DFT results

[PBE+D3(BJ)] NbWSeS₃ (space group Cm): mean separation ⟨d⟩ between sulfur and its 3 closest neighbors = 2.434 Å, mean separation ⟨d⟩ between selenium and its 3 closest neighbors = 2.559 Å
[rev-vdW-DF2] η-AuSn4 (space group Ccce), (001) surface, 10.0 Å film: vacuum work function = 4.39 eV
[optB88-vdW] ZrNbC₂(11-20) surface (space group R-3m), 4.8 Å thick layer: electronic density of states near the Fermi level (within about 0.2 eV) = 0.560 states/eV per atom
[PBE] Li₃TlTe₃ (space group Pm-3m): incompressibility = 27 GPa
[PET-MAD-S 1.6+D3(BJ) (machine-learned potential)] LiAlO2 (space group P41212): volume per atom = 10.2 Å3/atom [experiment: volume 10.43 Å³/atom (345 K, diffraction)]
[r²SCAN] NiCuAl₃(11-20) surface (space group P-3m1), 4.1 Å thick layer: average nearest-neighbor distance ⟨d_NN⟩ = 2.424 Å, extent of the slab's atomic coordinates along the surface normal = 2.209 Å, shortest interatomic distance d_min = 2.394 Å
[PBE+D4] HInO2 (space group Pmn21), (100) surface, 16.7 Å film: E_vac − E_CBM = 4.88 eV
[EAM (force field)] Co₂Ag₂Al₃ (space group Cm) (remark: doubtful: it relaxed to a cell whose proportions differ from the given one's by over 8%): volume per atom = 15.2 Å3/atom
[HSE06@PBE] MgZnAl₄O₈ (space group F-43m), neutral vacant O site (next to 3 Al and 1 Zn), periodic cell with 28 atoms: calculated largest spacing between adjacent energy levels near the Fermi level = 3.667 eV, calculated energy separation between the highest filled and lowest empty states = 3.667 eV
[PBEsol] InAlBi2 (space group Amm2): lattice parameter a = 5.410 Å, b-axis lattice constant = 6.041 Å, c-axis length = 6.660 Å, mass density = 8.541 g/cm^3, average nearest-neighbor distance ⟨d_NN⟩ = 3.033 Å, shortest interatomic distance d_min = 3.032 Å
[LDA] B2 WMo(110) surface, 17.9 Å thick layer: vacuum work function = 4.96 eV
[PBEsol] Si₉C(11-20) surface (space group R3m), 5.5 Å thick layer: calculated VBM–CBM gap = 0.00 eV
[HSE06] indium monosulfide, Ge-for-In substitution in a sheet, 5.56% Ge-doped (remark: doubtful: the step to a band edge, which was taken from another method's bands, may not hold here): IP = 4.57 eV
[AM05] NiAgCu₂Al₂(110) surface (space group P4mm), 6.4 Å thick layer (remark: doubtful): electronic density of states near the Fermi level (within about 0.2 eV) = 0.380 states/eV per atom
[r²SCAN] ScGa₂AlO₆ (space group R3), Ge-for-Al substitution, substituted fraction x = 1/4: substitution energy = 6.39 eV
[LDA] chalcopyrite CuGaSe2 (space group I-42d): lattice parameter a = 5.528 Å, c-axis length = 10.98 Å [experiment: a = 5.61, c = 11 Å (chalcopyrite, 298 K)]
[r²SCAN] Ta₂NbC₃(10-10) surface (space group P-3m1), 8.2 Å thick layer (remark: doubtful: it includes the strain energy of another functional's geometry): surface energy = 3.36 J/m²
[PBE] WTi3O8 (space group Cmmm), neutral O vacancy (site 1 of 3), 24-atom cell, from the pure elements: formation energy E_f = 5.03 eV
[WC] Al₂InGaO₆ (space group P-3m1): calculated largest spacing between adjacent energy levels near the Fermi level = 2.795 eV, calculated energy separation between the highest filled and lowest empty states = 2.795 eV
[LDA] Al₂AsSb(11-20) surface (space group P3m1), 8.4 Å thick layer: E_vac − E_CBM = 4.08 eV
[r²SCAN] zinc blende silicon carbide, In-for-Si substitution, substituted fraction x = 1/27 (remark: doubtful): net spin magnetisation per cell = 1 μ_B
[PBEsol] Os2Ru2GeSn3 (space group P1): ΔH_f = 0.13 eV atom⁻¹
[SCAN] Y2Sc2AlPN4 (space group Imm2), (010) surface, 9.1 Å film: vacuum work function = 2.45 eV
[LDA] β1-Cu₃Al(110) surface, 6.2 Å thick layer: vacuum work function = 4.76 eV
[PBE] Ni₃SnPbS₂ (space group R-3m): incompressibility = 61 GPa
[PBEsol] RuCoAl₄(11-20) surface (space group R-3m), 4.0 Å thick layer: calculated VBM–CBM gap = 0.00 eV
[SCAN] rock salt strontium telluride(110) surface, 11.9 Å thick layer: IP = 4.20 eV
[PBE] TiMoN2 (space group P-6), Bi substituting for Mo (site 1 of 3), 1 in 9: electronic density of states near the Fermi level (within about 0.4 eV) = 0.218 states/eV per atom
[PBE] Ag2F (space group P-3m1), (11-20) surface, 7.2 Å film: vacuum work function = 4.26 eV
[PBEsol] rock-salt MgSe (space group Fm-3m), (001) surface, 8.2 Å film: E_vac − E_CBM = 3.53 eV
[PBEsol] face-centered cubic zinc(001) surface, 7.7 Å thick layer: average nearest-neighbor distance ⟨d_NN⟩ = 2.703 Å, extent of the slab's atomic coordinates along the surface normal = 5.823 Å, shortest interatomic distance d_min = 2.703 Å
[PBEsol] TiNbCN (space group R3m), (11-20) surface, 9.2 Å film (remark: doubtful): electronic density of states near the Fermi level (within about 0.2 eV) = 0.325 states/eV per atom